Experimentally, In0.5Ga0.5N (alloy, wurtzite, P63mc) has a band gap of 1.75 eV (film, 295 K, optical absorption). With PBEsol, we obtain for InGaN2 (P3m1, #156) a calculated bandgap energy of 0.31 eV.
Calculations on brucite MgH2O2 (P-3m1, #164) (at 1.5 GPa) with GW (G0W0@PBE) yield a calculated bandgap energy of 7.76 eV.
In the lab, unstrained ZnSe (sphalerite, F-43m) shows a band gap of 2.58 eV (at Γ). Calculations on zinc-blende ZnSe (-2.4% uniaxial strain along [001], other dimensions held) with PBEsol yield a calculated bandgap energy of 1.29 eV.
Calculations on InAlO3 (R3m) (-1% biaxial strain in the (0001) plane) with rev-vdW-DF2 yield a calculated bandgap energy of 2.25 eV.
In experiments on unstrained SiC (4H), the band gap is 3.2 eV (approximate value). Calculations on SiC (P3m1, #156) (-1.5% biaxial strain in the (0001) plane) with GFN1-xTB (tight binding) yield a calculated bandgap energy of 1.02 eV.
Measurements on unstrained SrPd2Ge2 (I4/mmm) find a band gap of 0 eV (a metal, no gap). Calculations on SrPd2Ge2 (I4/mmm) (on the lattice of CaPd2Ge2) with r²SCAN yield a calculated bandgap energy of 0.00 eV.
Experiment gives unstrained CaSe (NaCl type, Fm-3m) a band gap of 3.85 eV (single crystal, 2 K, indirect, X conduction band to Γ valence band). Calculations on B1 CaSe (+3% uniaxial strain along [001]) with mBJ yield a calculated bandgap energy of 2.84 eV.
With PBEsol, we obtain for PbCdSe2 (R-3m, #166) a calculated bandgap energy of 0.28 eV.
Experiment gives ScS (Fm-3m) at ambient pressure a band gap of 0 eV (a metal, no gap). Calculations on rock-salt ScS (Fm-3m, #225) (at 2 GPa) with PBEsol yield a calculated bandgap energy of 0.00 eV.
With HSE06, we obtain for HfSiC2 (P3m1, #156) a calculated bandgap energy of 1.95 eV.
With r²SCAN, we obtain for rock-salt TiC (at 9 GPa) a calculated bandgap energy of 0.00 eV.
Calculations on ScGaN2 (P3m1, #156) (+3% biaxial strain in the (0001) plane, other dimensions held) with HSE06 yield a calculated bandgap energy of 2.89 eV.
As measured, BN (hexagonal, P63/mmc) has a band gap of 6.0 eV (direct). Calculations on BN (Fmm2, #42) with GW (G0W0@PBE) yield a calculated bandgap energy of 4.96 eV.
Experiment gives RbLaS2 (R-3m) an optical gap of 3.84 eV (at room temperature, from photoluminescence excitation spectra, on an Eu-doped single crystal). With HSE06, we obtain for RbLaS2 (R-3m, #166) a calculated bandgap energy of 3.31 eV.
With GLLB-SC, we obtain for KO3Br (R3m, #160) a calculated bandgap energy of 5.77 eV.
Calculations on MgAu (P4/nmm, #129) (on the lattice of TiAu) with PBEsol yield a calculated bandgap energy of 0.00 eV.
With GW (G0W0@PBE), we obtain for GaBNP (P3m1, #156) (+2.4% biaxial strain in the (0001) plane) a calculated bandgap energy of 1.37 eV.
Calculations on CdZnS2 (R3m) with PBE0@PBE yield a calculated bandgap energy of 3.09 eV.
Experiment gives unstrained CdF2 (cubic fluorite, Fm-3m) a band gap of 8.0 eV. Calculations on cubic CdF2 (-1.6% biaxial strain in the (001) plane) with HSE06@PBE yield a calculated bandgap energy of 5.14 eV.
Calculations on AlBNP (P3m1) (at 8 GPa) with GW (G0W0@PBE) yield a calculated bandgap energy of 1.92 eV.
With r²SCAN, we obtain for TiTaCu2 (Fm-3m, #225) (on the lattice of TiTaMo2) a calculated bandgap energy of 0.00 eV.
Calculations on YGaN2 (P-4m2, #115) (at 2.5 GPa) with GW (G0W0@LDA) yield a calculated bandgap energy of 1.36 eV.
Experiment gives InP (F-43m) a band gap of 1.41 eV. With HSE06, we obtain for zinc-blende InP a calculated bandgap energy of 1.31 eV.
Experimentally, unstrained CuAlS2 (chalcopyrite, I-42d) has a band gap of 3.46 eV. Calculations on chalcopyrite CuAlS2 (on the lattice of CuGaS2) with PBEsol yield a calculated bandgap energy of 1.70 eV.